DFT results

- HfPtS2Se2 [P-3m1, No. 164]: GLLB-SC calculated width of the largest electronic gap close to EF 1.020 eV, calculated E_LUMO − E_HOMO 1.020 eV
- B3P2As [Pmm2, No. 25], Si at the B position (Si(B)) (site 2 of 4), on 1 of 12 sublattice sites: GFN1-xTB (tight binding) calculated width of the largest electronic gap close to EF 1.415 eV, calculated E_LUMO − E_HOMO 0.000 eV
- Gd2Sn2O7 [Fd-3m], P substituting for O (next to 4 Gd), 1 in 28: hybrid DFT (HSE06) (remark: doubtful: the k-mesh, or the interpolation on it, may be too coarse) calculated width of the largest electronic gap close to EF 1.955 eV [measured: undoped Gd2Sn2O7 (Fd-3m): band gap 4.9 eV (experimental value quoted from Pei et al.)]
- BeZn3O4 [Pmn21, No. 31], Cd at the Zn position (Cd(Zn)) (site 2 of 2), on 1 of 12 sublattice sites: DFT (LDA) calculated width of the largest electronic gap close to EF 1.491 eV, calculated E_LUMO − E_HOMO 1.491 eV
- La2Y3LuO9 [P3m1], neutral Y vacancy (site 2 of 3), 45-atom cell: PBE0 calculated width of the largest electronic gap close to EF 5.127 eV, calculated E_LUMO − E_HOMO 0.319 eV, cell spin magnetic moment 3 Bohr magnetons, largest atomic spin magnetic moment 0.437 Bohr magnetons
- K3AlO3 [C2/m, No. 12]: hybrid DFT (HSE06) calculated width of the largest electronic gap close to EF 4.598 eV, calculated E_LUMO − E_HOMO 4.598 eV
- Mg2SiO4 [Cmc21, No. 36], Nb at the Si position (Nb(Si)), on 1 of 6 sublattice sites: DFT-PBEsol (remark: doubtful) calculated width of the largest electronic gap close to EF 2.484 eV [measured: undoped Mg2SiO4 (forsterite, Pnma): band gap 8.8 eV]
- scheelite CaWO4, Sc at the Ca position (Sc(Ca)), on 1 of 8 sublattice sites: r2SCAN+rVV10 calculated width of the largest electronic gap close to EF 3.937 eV, calculated E_LUMO − E_HOMO 0.000 eV
- TaVO5 [Pnma, No. 62], Pb at the vanadium position (Pb(V)), on 1 of 4 sublattice sites: PBE0 calculated width of the largest electronic gap close to EF 3.011 eV, calculated E_LUMO − E_HOMO 3.011 eV, cell spin magnetic moment 1 Bohr magnetons, largest atomic spin magnetic moment 0.794 Bohr magnetons
- ordered Hg0.25Zn0.75Te [R3m, No. 160]: HISS calculated width of the largest electronic gap close to EF 1.614 eV, calculated E_LUMO − E_HOMO 1.614 eV
- BaBi2Al2O7 [R32, No. 155]: hybrid DFT (HSE06) calculated width of the largest electronic gap close to EF 4.644 eV, calculated E_LUMO − E_HOMO 4.644 eV
- K2CuBr3 [Pnma, No. 62], neutral Br vacancy (V(Br)) (site 1 of 3), 48 atoms per supercell: optB88-vdW calculated width of the largest electronic gap close to EF 1.204 eV, calculated E_LUMO − E_HOMO 0.243 eV
- ilmenite-type ZnSiO3 [R-3, No. 148], Ge at the Zn position (Ge(Zn)), on 1 of 8 sublattice sites: hybrid DFT (HSE06) calculated width of the largest electronic gap close to EF 3.527 eV, calculated E_LUMO − E_HOMO 3.527 eV
- ordered In0.75Al0.25As [R3m, No. 160]: HISS calculated width of the largest electronic gap close to EF 1.242 eV, calculated E_LUMO − E_HOMO 1.242 eV
- ordered Mg0.5Hg0.5Te [P-4m2, No. 115]: hybrid DFT (HSE06) calculated width of the largest electronic gap close to EF 1.416 eV, calculated E_LUMO − E_HOMO 1.416 eV
- KMnF3 [I4/mcm], Ga substituting for Mn, 1 in 8: hybrid DFT (HSE06) (remark: doubtful) calculated width of the largest electronic gap close to EF 2.003 eV
- aluminate sodalite Sr4Al6O12S, Ge at the Al position (Ge(Al)), on 1 of 12 sublattice sites: hybrid DFT (HSE06) calculated width of the largest electronic gap close to EF 4.007 eV, calculated E_LUMO − E_HOMO 0.000 eV
- In6GaP4As3 [P1]: hybrid DFT (HSE06) calculated width of the largest electronic gap close to EF 0.965 eV, calculated E_LUMO − E_HOMO 0.965 eV
- Ga4Al3AsSb6 [Cm], In substituting for Ga (site 3 of 4), 1 in 12: r2SCANh calculated width of the largest electronic gap close to EF 0.227 eV, calculated E_LUMO − E_HOMO 0.227 eV
- MgCd2ZnO4 [Cm], N substituting for O (site 6 of 8), 6.25% N: hybrid DFT (HSE06) calculated width of the largest electronic gap close to EF 1.778 eV, calculated E_LUMO − E_HOMO 1.778 eV, cell spin magnetic moment 1 Bohr magnetons, largest atomic spin magnetic moment 0.679 Bohr magnetons
- PbBiO2F [P21/m], neutral O vacancy (next to 1 Bi and 3 Pb), 30-atom cell: r2SCAN+rVV10 calculated width of the largest electronic gap close to EF 1.257 eV, calculated E_LUMO − E_HOMO 0.864 eV
- Ca2Ta2O7 [Fd-3m]: HSE12s calculated width of the largest electronic gap close to EF 3.810 eV, calculated E_LUMO − E_HOMO 3.810 eV
- InGa2AlAs4 [Amm2], neutral Ga-on-As antisite (next to 2 Ga and 2 In), 64-atom cell: hybrid DFT (HSE06) calculated width of the largest electronic gap close to EF 0.586 eV, calculated E_LUMO − E_HOMO 0.586 eV
- Cs2SeS2 [Cmc21, No. 36]: PBEsol0 calculated width of the largest electronic gap close to EF 2.829 eV, calculated E_LUMO − E_HOMO 2.829 eV